Simulation summary

tetragonal PbTiO3 in P4mm, -3.6% biaxial strain in the (110) plane / vdW-DF-cx / calculated direct gap E_g,dir 2.702 eV
NaCrSe2 in R-3m, rhombohedral / DFT-LDA / mean atomic volume 19.6 Å3/atom; vs measured: volume = 20.50 Å³/atom (300 K, diffraction)
PtNiSi2 in Pmn21 / DFT (PBE) / mean atomic volume 13.9 Å3/atom
full-Heusler LiIrGa2, biaxially strained by +1.5% in the (001) plane / DFT (PBEsol) / DOS near E_F (about ±0.2 eV) 0.390 states/eV per atom / average Fermi velocity 8.055 10⁵ m/s / E_strain 1.221 meV per atom / average of the two in-plane principal stresses (tension taken as positive) 1.171 GPa
InS, sheet, +1.2% uniaxial strain along a shortest lattice vector / r2SCAN meta-GGA (remark: doubtful) / harmonic average of the effective mass of holes over crystal directions 3.772 mₑ
L10 NiCu / EAM (force field) / mean atomic volume 11.6 Å3/atom
MgCu4Sn in F-43m, cubic, ε_[110] = +1%, uniaxial / DFT (PBEsol) / DOS near E_F (about ±0.2 eV) 0.152 states/eV per atom / E_strain 0.668 meV per atom / σ (uniaxial, tension positive) 1.664 GPa
CoNiB in Fmmm, orthorhombic / MACE-MPA-0 (machine-learned potential) / mean atomic volume 8.7 Å3/atom
ordered WS0.5Se1.5 in P3m1, trigonal, ε_[1-100] = -1%, uniaxial / PBE+D3(BJ) / lattice constant a 3.221 angstrom / unit-cell edge length c 12.63 angstrom / crystal density 9.261 g cm⁻³ / avg. NN distance r_NN 2.485 angstrom / minimum first-shell distance around W 2.411 angstrom / largest W–ligand distance in the first coordination shell 2.536 angstrom
3C-SiC in F-43m, cubic / PET-OMat-S (machine-learned potential) / ΔE relative to Cm -602.8 meV per atom
TiSi in Cmmm, -3% biaxial strain in the (001) plane / DFT (PBEsol) / lattice constant a 3.513 angstrom / b lattice parameter 3.989 angstrom / unit-cell edge length c 3.888 angstrom / crystal density 4.630 g cm⁻³ / avg. NN distance r_NN 2.620 angstrom / minimum first-shell distance around Ti 2.620 angstrom; vs measured: unstrained TiSi (yeite, FeB type, Pnma): density = 4.24 g/cm³ (single crystal, calculated from EBSD cell and empirical formula)
Ba2ZrTe4 in I4/mmm, tetragonal / MACE-MPA-0 (machine-learned potential) / mean atomic volume 39.0 Å3/atom
Al3B3N4As2 in P3m1 / rev-vdW-DF2 / crystal density 3.181 g cm⁻³ / avg. NN distance r_NN 1.865 angstrom / lattice constant a 2.922 angstrom / unit-cell edge length c 22.54 angstrom / ⟨d_NN⟩ (As site, 3-fold coordination) 2.356 angstrom
trigonal Te in P3_121, trigonal / PET-MAD-S 1.6 (machine-learned potential) (remark: doubtful: it relaxed to a cell whose proportions differ from the given one's by over 8%) / mean atomic volume 36.5 Å3/atom; vs measured: volume = 33.94 Å³/atom (diffraction)
ordered Na0.5Li0.5CuSe in P4mm, tetragonal, ε_[001] = -1.5%, uniaxial / DFT (PBEsol) / mean atomic volume 17.2 Å3/atom
Hf5CuSn3 in P6_3/mcm, hexagonal, under 8 GPa / DFT (PBEsol) / mean atomic volume 18.8 Å3/atom